DFT results

NaAu4Ga2 (P21/c) / r²SCAN / formation energy per atom -0.3 eV atom⁻¹
NaAg2SbBr8 (P2/m) / r2SCAN+rVV10 / mean Bader atomic volume of sodium 9.1 Å³ / mean Bader atomic volume of silver 18.7 Å³ / mean Bader atomic volume of antimony 18.0 Å³ / mean Bader atomic volume of bromine 35.2 Å³
anti-Ruddlesden-Popper Ca4Sb2O (I4/mmm) / r2SCAN+rVV10 / calculated spin-orbit-corrected direct band-gap energy 1.34 eV
Ti4Nb3Al (P4/mmm) / r²SCAN / reflectivity (450 nm) 50 % / reflectivity (550 nm) 60 % / reflectivity (633 nm) 64 % / reflectivity (650 nm) 64 %
YIr4Si2 (P42/mnm) / r²SCAN / unscreened Drude plasma energy 3.72 eV / lowest principal unscreened plasma frequency 3.03 eV / lowest plasmon energy 21.54 eV / αs (opaque sample) 45 % / visible transmittance T_vis at a film thickness of 10 nm 18 % / hyperbolic bandwidth 0.00 eV
MgGe4V2O12 (P1) / r2SCAN+U / ratio of bulk to shear moduli (K/G) 2.40 / longitudinal wave velocity 6.20 km/s / transverse sound velocity 3.21 km/s / Debye sound velocity vD 3.59 km/s / Debye temperature 467 K / amorphous limit of the lattice thermal conductivity 1.3 W/m·K
C16H13N3O4S2 (P-1) / r2SCAN+rVV10 / mean Bader atomic volume of carbon 10.1 Å³ / mean Bader atomic volume of hydrogen 6.2 Å³ / mean Bader atomic volume of oxygen 19.3 Å³ / mean Bader atomic volume of nitrogen 14.4 Å³ / mean Bader atomic volume of sulfur 5.9 Å³
AgCr2O6 (P-1) / r2SCAN+U / C11 70.0 GPa / C12 15.9 GPa / C13 14.1 GPa / C22 35.9 GPa / C23 12.0 GPa / C33 36.8 GPa
La2Pd3Si2 (C2/m) / r²SCAN / Re(ε) at 633 nm -0.50 / ε2 at 633 nm 18
K2PtF8 (C2/m) / r²SCAN / K-site Vzz -1.68 ×10²¹ V/m² / η of the EFG at K 0.36 / K quadrupolar coupling constant CQ (absolute value) 2.45 MHz / highest ν_NQR(K) 1.25 MHz
SrNb4O6 (P4/mmm) / r²SCAN / mean Bader atomic volume of strontium 17.0 Å³ / mean Bader atomic volume of niobium 12.4 Å³ / mean Bader atomic volume of oxygen 12.4 Å³
PdBiAs (P213) / HSE / calculated Eg 0.0 eV
VMnRhIr (Pmmm) / r²SCAN / C44 155 GPa / C55 149 GPa / C66 127 GPa
Fe3Ni6Al (P2_1/m) / r²SCAN / formation energy per atom -0.2 eV atom⁻¹
full-Heusler Rh2FeSn (Fm-3m) / r²SCAN / Bader partial charge averaged over Rh sites -0.70 e / Bader partial charge averaged over Fe sites 0.71 e / Bader partial charge averaged over Sn sites 0.69 e
SiP (R3m) / r2SCAN+rVV10 / shear modulus μ 31.3 GPa / tensile modulus 75.2 GPa / Poisson's ratio 0.20 / density ρ 2.38 g cm⁻³ / modulus of hydrostatic compression 27.1 GPa / universal anisotropy factor AU 7.2; vs observed: SiP (Cmc21): density = 2.4 g/cm³ (powder)
Ca3Cu2O4Cl2 (I4/mmm) / r2SCAN+U / Cu-site Vzz -5.79 ×10²¹ V/m² / η of the EFG at Cu 0.00 / Cu quadrupolar coupling constant CQ (absolute value) 30.8 MHz / highest ν_NQR(Cu) 15.4 MHz / O-site Vzz 9.91 ×10²¹ V/m² / η of the EFG at O 0.31
CaCr2O4 (Cmcm) / r2SCAN+U / electron effective mass along a 1.7 m0 / electron effective mass me* along the b direction 13 m0 / me* along c 16 m0
NaBa2Cu3S5 (C2/m) / r²SCAN / mean atomic volume 21 Å3/atom; vs observed: volume = 21.35 Å³/atom (293 K, diffraction)
GdCu2Ge2 (I4/mmm) / r²SCAN (remark: metallic, and in good metals electrons carry most of the heat) / ratio of bulk to shear moduli (K/G) 1.78 / longitudinal wave velocity 4.76 km/s / transverse sound velocity 2.70 km/s / Debye sound velocity vD 3.00 km/s / Debye temperature 348 K / amorphous limit of the lattice thermal conductivity 0.86 W/m·K
Tl2NdSmSe4 (P2/m) / r2SCAN+rVV10 shifted to the HSE06 gap (remark: 4f levels left out) / calculated excess of the optical onset over the energy gap 1.05 eV / threshold energy for direct absorption of 10 per micrometer 3.43 eV / direct absorption coefficient at 589 nm 0.00 per μm / photovoltaic efficiency limit of a 0.5 μm film from direct optical transitions 5.3 %
RhPd (R-3m) / r²SCAN / L* 91 / a* value 0.00 / CIELAB yellow-blue coordinate b* 3 / C* (CIELAB color) 3
YCu4Ga (Cmmm) / r²SCAN / C11 183 GPa / C12 82.2 GPa / C13 87.4 GPa / C22 193 GPa / C23 80.2 GPa / C33 213 GPa
Dy4MgRh (F-43m) / r²SCAN / formation energy per atom -0.4 eV atom⁻¹